First-principles data

* HfZr2N3 (space group P-3m1): r²SCAN volume 11.9 Å³ per atom
* IrCoNi2Si4 (space group Pm), +1.2% biaxial strain in the (001) plane: PET-MAD-S 1.6 (machine-learned potential) volume 12.6 Å³ per atom
* Ta2HfNbV2C4 (space group Pm): MACE-MPA-0 (machine-learned potential) E_f -0.53 eV/atom
* Na2SnSe3 (space group P-1): GGA-PBEsol me* 0.21 m_e
* B2 ZnEr: GGA-PBE net magnetic moment μ 1.22 Bohr magnetons per atom
* Pb2ZrSnO6 (space group Amm2), -3% biaxial strain in the (100) plane: MACE-MPA-0 (machine-learned potential) volume 14.2 Å³ per atom
* ordered Zr0.5Ti0.5O2 (space group I-4m2): r²SCAN (remark: without LO-TO splitting) ω_max(Γ) 662 cm⁻¹; vs measured: Zr0.5Ti0.5O2 (zirconium titanate, Zr/Ti disordered, Pbcn): highest zone-centre phonon 790 cm⁻¹ (powder, Raman spectroscopy)
* HfVTi2O8 (space group Cmmm), -0.8% uniaxial strain along [100]: GGA-PBEsol net magnetic moment μ 0.08 Bohr magnetons per atom
* Cu2AlSn (space group P-6m2): LDA mean carrier speed at the Fermi energy 10.87 10⁵ m/s
* rocksalt GaN, at 10 GPa: GGA-PBEsol bulk modulus K 277 GPa; vs measured: GaN (NaCl type, Fm-3m): bulk modulus 208 GPa (high-pressure phase, equation-of-state fit, high-pressure X-ray diffraction)
* Pt2Pd2GeSi3 (space group Pm): PET-MAD-S 1.6 (machine-learned potential) volume 15.3 Å³ per atom
* TiCrCN (space group P4/mmm): LAK (remark: not the ground state) calculated energy gap 0.00 eV
* CaSrHf2O6 (space group P4/mmm): MACE-MPA-0 (machine-learned potential) elastic stiffness constant C44 66.04 GPa, Hill-averaged Poisson ratio 0.274, longitudinal wave velocity of the polycrystalline aggregate 6.444 km/s, transverse sound velocity vt of the polycrystalline aggregate 3.596 km/s, Debye characteristic temperature from elastic data 494.6 K
* Cs2ClBr (space group P4/mmm), +3% biaxial strain in the (001) plane, other dimensions held: MACE-MPA-0 (machine-learned potential) strain-induced change in total energy 7.513 meV/atom, ⟨σ∥⟩ (tension positive) 0.942 GPa
* WRe3O12 (space group Pmm2), -0.8% uniaxial strain along [100]: rVV10 (remark: doubtful) DOS within ~0.4 eV of EF 0.338 states/eV per atom
* GaAl2N3 (space group Cm), Cm order with 39% unlike pairs: PET-MAD-S 1.6 (machine-learned potential) energy difference ΔE with respect to the Cm arrangement having 50% dissimilar-atom pairs 2.000 meV/atom